First-principles data

crystal; symmetry; case; method; remark; result; lab value
cubic perovskite thallium manganese trichloride; -; -; hybrid DFT (HSE06); -; computed band gap 4.97 eV; -
Pt5FeZn4; P4/mmm; -; DFT-PBEsol; -; "density of states within about 0.2 eV of the Fermi level 0.375 states/eV per atom; spin polarisation near the Fermi level -32.32 %; largest spin moment on one atom 2.981 μB"; -
Nb3W5; Im-3m; (001) in-plane biaxial strain of -2.4%; hybrid DFT (HSE06); -; computed band gap 0.00 eV; -
tricalcium tungstate; P2_1/c; (100) in-plane biaxial strain of +1.5%; Hartree-Fock; -; computed smallest direct gap 13.06 eV; -
Sr3ZnO4; Amm2; -; GW (G0W0 from r2SCAN); -; "computed smallest direct gap 3.470 eV; median energy of the optical transitions 9.496 eV"; -
Y3RhPd2Ga3; P-62m; -; PET-OMAD-S (machine-learned potential); -; formation energy -0.90 eV/atom; -
Y4Co2Sn5; C2/m; (010) in-plane biaxial strain of +1%; SevenNet-0 (machine-learned potential); -; "energy relative to the unstrained cell 1.137 meV/atom; mean in-plane stress, positive in tension 0.758 GPa"; -
Sc2CS; R-3m; -; r2SCAN-L; -; formation energy -1.54 eV/atom; -
CsIBr; C2/m; C2/m ordering, 100% unlike pairs; HISS; doubtful: it includes the strain energy of another functional's geometry; energy relative to the Cm order with 100% unlike pairs -19.40 meV/atom; -
In6P3NSb2; P3m1; -; hybrid DFT (HSE06); -; computed band gap 0.00 eV; -
elemental iodine; I4/mmm; at 2 GPa; HSE06+D3(BJ); -; volume 32.1 Å³/atom; I (Cmce) at ambient pressure: volume = 41.15 Å³/atom (100 K, diffraction)
Cu2ZnO4; Fd-3m; -; DFT (r2SCAN); -; volume 10.1 Å³/atom; -
4H-stannic sulfide; P6_3mc; [11-20] axis strained by +2%, remaining dimensions unchanged; mTASK; -; "onset of strong absorption (10 per μm) 3.906 eV; reflectance at 589 nm 17.84 %; refractive index at 589 nm 2.463; extinction coefficient at 589 nm 0.000; refractive index at 193 nm 2.673; extinction coefficient at 193 nm 0.892"; unstrained SnS2 (P-3m1): refractive index = 2.85 (in the basal plane)
Ag2CrSe2F; Pmmn; FM ordering; hybrid DFT (HSE06); -; largest spin moment on one atom 3.157 μB; -
LaAlTiO5; C2/c; (001) in-plane biaxial strain of -1.5%; DFT (r2SCAN); -; computed band gap 3.86 eV; -
BaIn6Pb2; P4/mmm; -; PET-OMAD-S (machine-learned potential); doubtful: it relaxed to a cell whose proportions differ from the given one's by over 8%; volume 29.8 Å³/atom; -
CrPd12Sn3; P4/mmm; -; SevenNet-l3i5 (machine-learned potential); -; formation energy -0.40 eV/atom; -
InAl3Sb2As2; R3m; (0001) in-plane biaxial strain of -2.25%; DFT-PBEsol; -; volume 26.3 Å³/atom; -
Nb11V; Cmmm; -; hybrid DFT (HSE06); -; density of states within about 0.4 eV of the Fermi level 1.186 states/eV per atom; -
ZrTa7C4; Pm; -; SCAN; doubtful: it includes the strain energy of another functional's geometry; formation energy -0.61 eV/atom; -
Pb2TaO4; I4/mmm; -; DFT-PBEsol; doubtful: the cell is unstable against strain in DFT; "elastic constant C11 289.8 GPa; elastic constant C12 84.53 GPa; elastic constant C13 89.51 GPa; elastic constant C33 189.4 GPa; elastic constant C44 -91.84 GPa"; -
MgHg2ZnTe4; R3m; R3m ordering, 20% unlike pairs; PET-MAD-S 1.6+D3(BJ) (machine-learned potential); -; volume 32.7 Å³/atom; -
Ga4SnSb2Te; Fmm2; (001) in-plane biaxial strain of +2.4%; DFT-PBEsol; -; volume 29.8 Å³/atom; -
A15 Nb3Sn; Pm-3n; +1% biaxial strain in the (001) plane; DFT (r2SCAN); -; volume 18.8 Å³/atom; unstrained Nb3Sn (Pm-3n): volume = 18.42 Å³/atom (diffraction)